Calculated properties

According to DFT (r2SCAN), IIrTh (P4/nmm) has a volume of 30.6 Å³/atom.

At the DFT (r2SCAN) level, AgCuF6K2 (I4/mmm) shows a volume of 14.6 Å³/atom.

According to r²SCAN+rVV10, Ba2La6O11 (R-3m) has a volume of 17.3 Å³/atom.

According to DFT (r2SCAN), FeGeMn4Sb2 (C2221) has a volume of 17.1 Å³/atom.

At the r²SCANh level, KLiMg2P2 (P4/nmm) shows a volume of 21.5 Å³/atom.

According to r²SCAN+rVV10, CoCs2O2 (I4/mmm) has a volume of 26.0 Å³/atom.

At the DFT (r2SCAN) level, NaLi(N3)2 (C2/m) shows a volume of 12.2 Å³/atom.

At the r²SCAN+U level, F11Fe2Rb7 (C2/m) shows a volume of 18.9 Å³/atom.

According to r²SCAN+rVV10, PbRbSb (P63mc) has a volume of 39.7 Å³/atom.

At the r²SCAN+U level, F6Fe2NiO (C2/c) shows a volume of 11.4 Å³/atom.

According to r²SCAN+U, MnBr2 (R3m) has a volume of 28.4 Å³/atom.

According to hybrid DFT (HSE06), baddeleyite-type scandium oxyfluoride has a volume of 11.5 Å³/atom. Measurements on ScOF (P21/c) find a volume of 11.46 Å³/atom (diffraction).

According to DFT (PBE), F6Sr2Zn (I4/mmm) has a volume of 14.4 Å³/atom.

At the DFT (r2SCAN) level, CrKO3Zn (R3m) shows a volume of 11.9 Å³/atom.

At the DFT (r2SCAN) level, HfTaBe4C4 (P-3m1) shows a volume of 8.8 Å³/atom.

At the DFT (r2SCAN) level, BaPt4Se6 (C2/m) shows a volume of 25.4 Å³/atom.

According to DFT (r2SCAN), CeP2Rh2 (P4/nmm) has a volume of 16.5 Å³/atom.

At the r²SCAN+rVV10 level, CsFeMgS3 (Ama2) shows a volume of 27.1 Å³/atom.

According to DFT (r2SCAN), magnesium metasilicate (I41/a) has a volume of 9.5 Å³/atom. When MgSiO3 (Pbca) is measured, the volume is 10.41 Å³/atom (diffraction).

According to HSEsol, HgIn2PbSe4 (I222) has a volume of 25.2 Å³/atom.

According to DFT (r2SCAN), O5SSi (I422) has a volume of 18.7 Å³/atom.

According to DFT (r2SCAN), As2BaPd2 (I4/mmm) has a volume of 21.2 Å³/atom.

At the HSE06+D3 level, lanthanum oxyiodide (P4/nmm) shows a volume of 24.7 Å³/atom. Experimentally, it has a volume of 26.12 Å³/atom (diffraction).

At the DFT (PBE) level, CaMn2B6 (Immm) shows a volume of 9.1 Å³/atom.

According to DFT (r2SCAN), NbRh3 (Pm-3m) (ISPIN = 1) has a volume of 14.4 Å³/atom. In experiments on NbRh3 (Pm-3m), the volume is 14.34 Å³/atom (diffraction).

According to DFT (r2SCAN), MnRh2 (Pnma) has a volume of 13.7 Å³/atom.

According to r²SCAN+U, CuMnFeO4 (Imma) has a volume of 10.5 Å³/atom.

According to DFT (PBEsol), Ho5In3 (Cmmm) has a volume of 26.0 Å³/atom.

According to r²SCAN+rVV10, Al2As4MgSn (I-4) has a volume of 24.8 Å³/atom.

At the DFT (r2SCAN) level, Ba2BiF (R-3m) shows a volume of 34.0 Å³/atom.

At the r²SCAN+U level, Ni4CoO8 (C2/m) shows a volume of 10.3 Å³/atom.

At the r²SCAN+rVV10 level, ordered Hf0.5Zr0.5Cl3 (P31m) shows a volume of 26.1 Å³/atom.